First-principles data

HSE gives RbAgO (No. 139) a volume of 25.0 Å³ per atom. Experiment gives it a volume of 23.74 Å³/atom (diffraction).
r²SCAN+rVV10 predicts that Sc6SbSe5 (No. 12) has a volume of 21.0 Å³ per atom.
r²SCAN predicts that Fe3Rh3Ge2 (No. 47) has a volume of 13.3 Å³ per atom.
r²SCANh gives ordered MgGa2Sn0.75Si0.25N4 (No. 119) a volume of 12.1 Å³ per atom.